cubic TiMnIrSn (space group F-43m) by PET-OMat-S (machine-learned potential) => ω_max(Γ) of the simulation cell 279.1 cm⁻¹
hexagonal La2O3, shear strain of +1.8% between the [1-100] and [0001] directions by PET-MAD-S 1.6 (machine-learned potential) => κl,avg (300 K) 2.992 W/(m·K), lattice thermal conductivity perpendicular to the c axis at 300 K 3.113 W/(m·K), lattice thermal conductivity κL along c at 300 K 2.750 W/(m·K), Tr(κL)/3 at 300 K with zero isotopic mass variance 2.993 W/(m·K)
orthorhombic SrPtAs (space group Fdd2) by hybrid DFT (HSE06) => computed band gap 0.00 eV; vs lab value: SrPtAs (P63/mmc): band gap 0 eV (a metal, no gap)
rhombohedral Ge5SSe3Te (space group R3m), under biaxial strain of +1% in the (0001) plane by DFT (r2SCAN) => volume 24.1 Å³ per atom
tetragonal CoSi2 (space group I4/mcm), 6 GPa by DFT (r2SCAN) => lattice parameter a 5.385 Å, cell length c 4.754 Å, density ρ 5.547 g/cm^3, nearest-neighbor distance averaged over all atoms 2.350 Å, smallest first-neighbour distance of silicon 2.350 Å, largest Si–ligand distance in the first coordination shell 2.413 Å; vs lab value: CoSi2 (cubic, Fm-3m) at ambient pressure: density 4.954 g/cm³
monoclinic Pt3Ni2 (space group C2/m) by hybrid DFT (HSE06) => total magnetic moment per atom 0.71 Bohr magnetons per atom
trigonal ZrTiSnS6 (space group P3m1), -2% uniaxial strain parallel to [11-20] by mTASK (remark: doubtful: the differences between the cells may be largely numerical noise or rounding) => computed band gap 1.15 eV
tetragonal ZnWO4 (space group I41/a) by DFT (r2SCAN) => lowest Γ-point phonon frequency excluding acoustic modes (imaginary reported as negative) -75.71 cm⁻¹
monoclinic Cd3In2GaSb3S3 (space group Cm) by MACE-MPA-0 (machine-learned potential) => volume 30.2 Å³ per atom
rhombohedral KLa2FeO6 (space group R-3) by r2SCAN+rVV10 => total magnetic moment per atom 0.30 Bohr magnetons per atom
ZnSc2HfO6 (space group R-3) by TM => volume 12.2 Å³ per atom
tetragonal ordered Hf0.5Ti1.5P (space group I4mm) by PBEsol+SOC => DOS within ~0.2 eV of EF 0.562 states/eV per atom
La2NiGa (space group R3m) by DFT (PBEsol) => lowest Γ-point phonon frequency excluding acoustic modes (imaginary reported as negative) 104.3 cm⁻¹
rhombohedral Li2TeI6 (space group R-3) by rVV10 (remark: doubtful) => average electron effective mass 0.89 m_e
orthorhombic ordered GaAs0.8Sb0.2 (space group Imm2) by PET-OMAD-S (machine-learned potential) => formation energy from the elements -0.26 eV/atom
trigonal TiAs2O6F2 (space group P-3m1) by DFT (r2SCAN) => computed band gap 2.98 eV
FeP2 (space group Immm) by PET-OMat-S (machine-learned potential) => volume 12.8 Å³ per atom
orthorhombic BaTl2Se4 (space group Cccm) by DFT (PBEsol) => directionally averaged hole effective mass (harmonic mean) 0.944 m_e, arithmetic mean of the Voigt and Reuss shear moduli 12.88 GPa, VRH-averaged elastic modulus E 33.42 GPa, Poisson's ratio (Voigt–Reuss–Hill average) 0.298, longitudinal wave velocity of the polycrystalline aggregate 2.618 km s⁻¹
rhombohedral Li2ZrI6 (space group R-3) by HSE06+D3 => density ρ 4.564 g/cm^3, nearest-neighbor distance averaged over all atoms 2.882 Å, lattice parameter a 7.220 Å, cell length c 20.95 Å, average Zr-site bond length (6 nearest neighbors) 2.859 Å
LaNiPtGa (space group R3m) by hybrid DFT (HSE06) => volume 19.7 Å³ per atom
rock salt TiN (space group Fm-3m), under biaxial strain of -2% in the (111) plane by PBEsol+DMFT => computed band gap 0.00 eV; vs lab value: unstrained TiN (rock-salt (B1), Fm-3m): band gap 0 eV (a metal, no gap)
MgCdZn2Te2S2 (space group Cm) by DFT (PBEsol) => aggregate shear-wave velocity VS 2.049 km s⁻¹, ΘD (elastic) 232.2 K
tetragonal CuZn2GaTe4 (space group I-42m), under biaxial strain of -1.6% in the (100) plane by Hartree-Fock (remark: without LO-TO splitting) => top zone-centre optical mode 210 cm⁻¹
CdTlF6 (space group P-1) by r2SCAN+D3(BJ) (remark: without LO-TO splitting) => top zone-centre optical mode 469 cm⁻¹
Nd2Ir3Pt (space group R-3m) by DFT (r2SCAN) => volume 18.7 Å³ per atom
rhombohedral MgHg4S4Se (space group R3m), under biaxial strain of +1.6% in the (0001) plane by BEEF-vdW => E_strained − E_unstrained 3.241 meV/atom, average in-plane normal stress (+ tensile, − compressive) 1.196 GPa
Pd2AgSb (space group Fm-3m) by DFT (r2SCAN) => lattice parameter a 6.496 Å, density ρ 10.72 g/cm^3, nearest-neighbor distance averaged over all atoms 2.813 Å
CuAu-ordered CuGaSe2 by DFT (PBEsol) => formation energy from the elements -0.45 eV/atom; vs lab value: CuGaSe2 (I-42d): formation enthalpy -316.6 kJ/mol
hexagonal TaZnNi (space group P63/mmc) by SCAN+rVV10 => formation energy from the elements -0.19 eV/atom
trigonal W2Ta2S7Se (space group P3m1) by rVV10 => DOS within ~0.4 eV of EF 0.354 states/eV per atom, arithmetic mean of the Voigt and Reuss shear moduli 30.77 GPa, VRH-averaged elastic modulus E 78.17 GPa, C11 195.5 GPa, C12 58.91 GPa, C13 10.60 GPa
orthorhombic Hf5Cr (space group Cmmm) by DFT (r2SCAN) => formation energy from the elements 0.15 eV/atom
hexagonal V4GaSnC2 (space group P-6m2) by HSE12 => C33 307.1 GPa, C44 147.2 GPa, Poisson's ratio (Voigt–Reuss–Hill average) 0.262, longitudinal wave velocity of the polycrystalline aggregate 6.915 km s⁻¹, aggregate shear-wave velocity VS 3.928 km s⁻¹, ΘD (elastic) 564.4 K